[RPA@r2SCAN] MoVP2 [Pmm2, No. 25], superlattice, 1/1 stacking: formation energy = -0.76 eV per atom
[vdW-DF3-opt1] Pd2LaBaSb2 [P-3m1, No. 164]: formation energy = -1.05 eV per atom
[HSE] Au2ScMg [P6_3/mmc, No. 194] (remark: doubtful: it includes the strain energy of another functional's geometry): formation energy = -0.72 eV per atom
[r²SCAN] ZnAs2 [Pna2_1, No. 33]: formation energy = -0.22 eV per atom [expt.: ZnAs2 (P21/c): formation enthalpy = -7.6 kcal/mol (298 K)]
[r²SCAN] InGeS [R-3m, No. 166] (remark: doubtful: it includes the strain energy of another functional's geometry): formation energy = -0.48 eV per atom
[GGA-PBEsol] Ba2CN2F2 [P-3m1, No. 164]: formation energy = -2.18 eV per atom
[r²SCAN] WNb2TaO6 [R3, No. 146]: formation energy = -2.14 eV per atom
[r2SCAN+D3(BJ)-ATM] Cu2Al2TeSeS2 [P1]: formation energy = -0.77 eV per atom
[PET-OMat-S (machine-learned potential)] AlSnY2C [P4/mmm, No. 123]: formation energy = -0.52 eV per atom
[PET-OMAD-S (machine-learned potential)] Mo2RuNb [P4/mmm, No. 123]: formation energy = 0.05 eV per atom
[GGA-PBEsol] SrMgPdZn [R3m]: formation energy = -0.41 eV per atom
[HSE] CdAu2GeSe2Te2 [C2, No. 5] (remark: doubtful: it includes the strain energy of another functional's geometry): formation energy = -0.21 eV per atom
[PET-OMAD-S (machine-learned potential)] ordered Mg0.25Cd0.5Zn0.25S [P-42m, No. 111]: formation energy = -0.87 eV per atom
[SOGGA11] CuRhIrTi [Pmmm, No. 47]: formation energy = -0.53 eV per atom
[optPBE-vdW] InGa6Sb7 [R3m] (remark: doubtful: it includes the strain energy of another functional's geometry): formation energy = -0.13 eV per atom
[r²SCAN] SnCo2Mn [Fm-3m, No. 225]: formation energy = -0.15 eV per atom [expt.: formation enthalpy = -62.41 kJ/mol (powder, 298 K, high-temperature direct synthesis calorimetry)]